Simulation summary

orthorhombic NaGe₃P₃ (space group Pmc2₁) | HSE06 | theoretical energy band gap: 1.79 eV [experiment: band gap 2.06 eV (powder, diffuse reflectance)]
monoclinic barium selenite (space group P2₁/m) | G0W0 with the Bethe-Salpeter equation (from r2SCAN) | theoretical G0W0+BSE optical gap: 5.45 eV | G0W0-BSE energy of the first direct exciton: 5.45 eV | theoretical exciton binding energy included in the optical gap: 1.10 eV
(201)-oriented tetragonal Ti₃B₂ surface (space group P4/mbm) | r2SCAN | work function: 4.12 eV
(114)-oriented orthorhombic Ca₃In₂Ge₃ surface (space group Pnma) | r2SCAN | surface energy σ: 0.82 J/m²
orthorhombic ScTeI (space group Pmmn), Hᵢ | r2SCAN+rVV10, against HSE06's band edges | formation energy of H_i⁺ at the VBM: 1.31 eV
orthorhombic Nd₂Co₃Al₉ (space group Cmcm), V_Co (q = 0), Co-rich | r2SCAN | E_f: 2.18 eV
tetragonal AgCuCdSiTe₄ (space group I4̄) | HSE06 | theoretical energy band gap: 1.43 eV
monoclinic terbium niobate | r2SCAN | shear modulus: 63 GPa | E-modulus: 167 GPa
cubic MgNi₂Ga (space group Fm3̄m), no spin | r2SCAN | D_calc: 7.01 g/cm3 | cohesive energy (E_coh): 3.77 eV atom⁻¹ | D(E_F): 0.559 per eV per atom
Zr2N (space group P-3m1), (01-11) surface | r2SCAN | work function: 3.40 eV
Ca5B3N6 (space group Im-3m), species: O2 | r2SCAN | −ΔE_rxn for O₂ uptake: 11.59 eV per molecule | gravimetric O₂ uptake in the first step: 3.5 %
orthorhombic silver metasilicate (space group P2₁2₁2₁), start: HSE06 | G0W0 from HSE06 with spin-orbit coupling | theoretical energy band gap: 2.83 eV
Ba16MoGe16Si15 (space group R3) | r2SCAN | volume: 26.8 Å³/atom
monoclinic VSCl (space group C2/m) | r2SCAN+D4 | theoretical energy band gap: 0.59 eV
orthorhombic TiSBr (space group Pmmn) | r2SCAN+rVV10 | sliding barrier ΔE_slide: 6.09 meV/Å² | interlayer slip barrier (harder-to-shear interface if there are two): 6.09 meV/Å²
rhombohedral arsenic triacetate (space group R3c) | r2SCAN+rVV10 | net spin moment: 0.00 μB per atom
orthorhombic Lu₃HgSn₆ (space group Cmmm) | r2SCAN+rVV10 | volume: 24.2 Å³/atom
triclinic RbH₂I₃O₉ (space group P1) | r2SCAN+rVV10 | D_calc: 4.70 g/cm3 | energy above the lowest-energy combination of other phases: -8 meV atom⁻¹ | cohesive energy (E_coh): 3.09 eV atom⁻¹
tetragonal ZrCd (space group P4/nmm) | r2SCAN | E_f: -0.14 eV atom⁻¹
orthorhombic Sc₇Hg₂Te₂ (space group Imm2) | r2SCAN | E_f: -0.70 eV atom⁻¹
monoclinic PbGeS₃ (space group P2₁/c) | r2SCAN+rVV10 | D_calc: 5.02 g/cm3 | energy above the lowest-energy combination of other phases: -14 meV atom⁻¹ | cohesive energy (E_coh): 3.82 eV atom⁻¹ [experiment: density 5.05 g/cm³ (monoclinic)]
(105)-oriented tetragonal MgCu₂Ge₂ surface (space group I4/mmm) | r2SCAN | work function: 4.31 eV
rhombohedral Lu₃AlO₆ (space group R3̄) | DD-RSH-CAM with spin-orbit coupling | theoretical energy by which the lowest direct gap exceeds the band gap with the DD-RSH-CAM functional: 0.17 eV
Rb2Nb3Cl9 (space group C2/m) | r2SCAN | net spin moment: 0.00 μB per atom
Nb5S2 (space group I4/mmm) | r2SCAN | shear modulus: 33 GPa | E-modulus: 87 GPa
orthorhombic LiLaAl (space group Imma) | r2SCAN | compression modulus: 41 GPa
PbNi8Co3(PO4)8 (space group P1) | r2SCAN+U | theoretical energy band gap: 3.28 eV
orthorhombic Sc₂AlTe (space group Cmcm) | r2SCAN | net spin moment: 0.00 μB per atom
(010)-oriented orthorhombic Si₂Te surface (space group Cmcm) | r2SCAN+rVV10 | surface energy σ: 0.17 J/m²
(010)-oriented orthorhombic Y₆Mg₅Sn surface (space group Cmmm) | r2SCAN | surface energy σ: 1.02 J/m²
hexagonal GdCu₅ (space group P6/mmm) | r2SCAN | elongation ratio of the Wulff shape: 1.08 | equilibrium morphology flatness: 1 | percentage area of the main crystallographic form in the equilibrium habit: 33 % | weighted surface energy of the Wulff shape: 1.496 J/m² | formation energy ΔE_f for a 5 nm crystallite: 0.003 eV atom⁻¹ | Wulff crystal sphericity: 0.97
CsAuSnS3 (space group C2/m) | r2SCAN+rVV10 | shear modulus: 7 GPa | E-modulus: 19 GPa